Simulation summary

At the HSE03 level, a neutral Si antisite on the Ti site in TiSi₂O₆ (No. 21) (36 atoms/cell) shows a theoretical widest gap in the density of states around E_F of 5.593 eV and a theoretical occupied-unoccupied gap of 5.593 eV.
At the HSE06@PBE level, a neutral Se antisite on the S site (site 3 of 3) in Pb₆S₅Se (No. 10) (24 atoms/cell) shows a theoretical widest gap in the density of states around E_F of 0.724 eV and a theoretical occupied-unoccupied gap of 0.724 eV.
According to r²SCAN, As at the O position in SiGeN₂O (No. 4) (25% As substitution) has a theoretical widest gap in the density of states around E_F of 1.900 eV and a theoretical occupied-unoccupied gap of 1.272 eV.
At the B3LYP level, a neutral Sc-on-Y antisite (site 3 of 3) in Y3Sc2GaN6 (P3m1) (36-atom cell) shows a theoretical widest gap in the density of states around E_F of 1.803 eV and a theoretical occupied-unoccupied gap of 1.803 eV.
According to vdW-DF-cx, Sb at the Se position in 3R-MoSSe (25% Sb substitution) has a theoretical widest gap in the density of states around E_F of 0.360 eV and a theoretical occupied-unoccupied gap of 0.000 eV. When MoSSe (Janus 1H monolayer, P3m1) is measured, the optical gap is 1.75 eV (monolayer, 77 K, photoluminescence).
At the LDA level, Ga₃Al₃P₅As (No. 156) shows a theoretical widest gap in the density of states around E_F of 1.145 eV and a theoretical occupied-unoccupied gap of 1.145 eV.
At the LDA level, LiHS (No. 40) shows a theoretical widest gap in the density of states around E_F of 3.143 eV and a theoretical occupied-unoccupied gap of 3.143 eV.
According to PBEsol, wurtzite AlN has a theoretical widest gap in the density of states around E_F of 4.340 eV and a theoretical occupied-unoccupied gap of 4.340 eV. In experiments on AlN (P63mc), the band gap is 6.2 eV (adamantine, 300 K).
At the B3LYP level, a neutral Si antisite on the Ge site in ordered Ge₀.₅Si₀.₅O₂ (No. 113) (24 atoms/cell) shows a theoretical widest gap in the density of states around E_F of 5.294 eV and a theoretical occupied-unoccupied gap of 5.294 eV.
According to PBEsol, Ga3YN4 (P3m1) has a theoretical widest gap in the density of states around E_F of 1.550 eV and a theoretical occupied-unoccupied gap of 1.550 eV.
According to HSE06, B₂NP (No. 156) has a theoretical widest gap in the density of states around E_F of 1.009 eV and a theoretical occupied-unoccupied gap of 1.009 eV.
At the PBE+D3(BJ) level, ZrCl4 (P-1) shows a theoretical widest gap in the density of states around E_F of 3.592 eV and a theoretical occupied-unoccupied gap of 3.592 eV.
According to PBE0@PBE, a neutral O self-interstitial in Ta₂O₅ (No. 65) (28 atoms/cell) has a theoretical widest gap in the density of states around E_F of 4.681 eV and a theoretical occupied-unoccupied gap of 4.681 eV. When undoped Ta2O5 (phase not stated) is measured, the band gap is 4.0 eV.
At the HSE06 level, a neutral In monovacancy (site 3 of 5) in ordered InP₀.₆As₀.₄ (No. 8) (30 atoms/cell) shows a theoretical widest gap in the density of states around E_F of 0.411 eV, a total magnetic moment per cell of 0.999 μB and a maximum local spin moment of 0.144 μB. As measured, InP0.6As0.4 (alloy, F-43m) has a band gap of 0.93 eV (film, 4 K, photoluminescence).
According to r²SCAN, a neutral Te monovacancy in ordered GeS₀.₅Te₀.₅ (No. 8) (36 atoms/cell) has a theoretical widest gap in the density of states around E_F of 0.201 eV and a theoretical occupied-unoccupied gap of 0.201 eV.
According to PBE, Nb substituting for W in WMoO6 (P4mm) (1 in 4) has a theoretical widest gap in the density of states around E_F of 0.375 eV and a theoretical occupied-unoccupied gap of 0.000 eV.